Simulation summary

When anti-ThCr2Si2-type BiLa2O2 is calculated with r2SCAN meta-GGA, the average volume per atom is 23.6 A^3/atom.
When tetragonal PTe in I4/mmm is calculated with DFT (PBEsol), the average volume per atom is 24.5 A^3/atom.
We ran r2SCAN meta-GGA on orthorhombic CuSb2 in Pnnm and found that its average volume per atom is 23.1 A^3/atom.
When CsVS2 in C2/c is calculated with PET-OMat-S (machine-learned potential), the average volume per atom is 31.7 A^3/atom.
We ran r2SCAN+D3(BJ)-ATM on monoclinic Cu10RhPt in C2/m and found that its average volume per atom is 11.9 A^3/atom.
When Hf6TaNbAl4 in C2/m is calculated with PET-OMAD-S (machine-learned potential), the average volume per atom is 18.7 A^3/atom.
When cubic PdPtHfAl in F-43m is calculated with SevenNet-l3i5 (machine-learned potential), the average volume per atom is 16.6 A^3/atom.
We ran HISS on tetragonal Bi2SnZn in I-42d and found that its average volume per atom is 34.1 A^3/atom.
We ran DFT-LDA on tetragonal PtNaPS4 in I4/mcm (at 1.5 GPa) and found that its average volume per atom is 20.1 A^3/atom.
When tetragonal ZnAu2Y3 in P4/mmm is calculated with PET-MAD-S 1.6 (machine-learned potential), the average volume per atom is 23.0 A^3/atom.
We ran r2SCAN+D3(BJ) on 3R-tungsten(IV) sulfide and found that its average volume per atom is 18.0 A^3/atom. Measurements on WS2 (R3m) find a volume of 17.74 Å³/atom (diffraction).
We ran MACE-MPA-0+D3(BJ) (machine-learned potential) on monoclinic ZrHfLa2N2O4 in C2 and found that its average volume per atom is 14.0 A^3/atom.